Simulation summary

Task: estimate the DFT-HSE06 result for CaHf(BO3)2 (R-3).
Answer: calculated minimum direct band gap 6.98 eV

Q: What does DFT-HSE06 give for HgSi6O12 (R-3)?
A: The calculated minimum direct band gap is 5.74 eV.

Task: estimate the r²SCAN+rVV10 result for CaBeSiO4 (I-4).
Answer: calculated minimum direct band gap 6.47 eV

Task: estimate the DFT-HSE06 result for ThSe3 (P21/m).
Answer: calculated minimum direct band gap 1.92 eV

Task: estimate the DFT-HSE06 result for SrCd2Cl6 (P-31m).
Answer: calculated minimum direct band gap 5.54 eV

Task: estimate the DFT-HSE06 result for Na2Ba2TeF4 (Cmmm).
Answer: calculated minimum direct band gap 3.70 eV

Task: estimate the DFT-HSE06 result for Cs2ThI6 (Fm-3m).
Answer: calculated minimum direct band gap 3.83 eV

Task: estimate the DFT-HSE06 result for CsGaCr2O8 (C2/m).
Answer: calculated minimum direct band gap 3.95 eV

Q: What does DFT-HSE06 give for Tl2AcAuTe3 (R3m)?
A: The calculated minimum direct band gap is 0.39 eV.

Q: What does DFT-HSE06 give for YBiNb2O8 (P2)?
A: The calculated minimum direct band gap is 3.79 eV.

Q: What does DFT-HSE06 give for MgGa2N2 (P63/mmc)?
A: The calculated minimum direct band gap is 2.80 eV, the theoretical density is 5.49 g cm⁻³ and the formation energy with respect to competing phases is -2 meV/atom.

Q: What does DFT-HSE06 give for Cu2AuPSe4 (Pmn21)?
A: The calculated minimum direct band gap is 0.85 eV.

Task: estimate the DFT-HSE06 result for Ba2Sc2O5 (Pbam).
Answer: calculated minimum direct band gap 4.32 eV

Task: estimate the DFT-PBEsol result for Na2PbSnF6 (R3).
Answer: calculated minimum direct band gap 3.63 eV

Task: estimate the DFT-HSE06 result for ordered Hg0.25Zn0.75O (I-4m2).
Answer: calculated minimum direct band gap 2.50 eV

Q: What does DFT-r2SCAN give for Li4MgSb2 (P3m1)?
A: The calculated minimum direct band gap is 2.12 eV.

Measurements on NaI (Fm-3m) find a band gap of 5.9 eV (at an uncertain temperature).
Task: estimate the DFT-HSE06 result for NaI (P63/mmc).
Answer: calculated minimum direct band gap 4.73 eV

Task: estimate the DFT-HSE06 result for K2HfS2F2 (Pbam).
Answer: calculated minimum direct band gap 2.88 eV

Task: estimate the DFT-HSE06 result for KLiZn(N3)4 (I222).
Answer: calculated minimum direct band gap 5.17 eV

Task: estimate the DFT-HSE06 result for MgB2O4 (R-3).
Answer: calculated minimum direct band gap 7.98 eV

Task: estimate the DFT-HSE06 result for Cd2BeO3 (Cmc21).
Answer: calculated minimum direct band gap 2.41 eV, theoretical density 6.47 g cm⁻³ and formation energy with respect to competing phases 60 meV/atom

Q: What does DFT-HSE06 give for double perovskite Sr2LuTaO6?
A: The calculated minimum direct band gap is 5.49 eV.

Task: estimate the DFT-HSE06 result for Mg3OsH8 (C2).
Answer: calculated minimum direct band gap 5.22 eV

Task: estimate the DFT-HSE06 result for Si(OH)F3 (Pc).
Answer: calculated minimum direct band gap 9.63 eV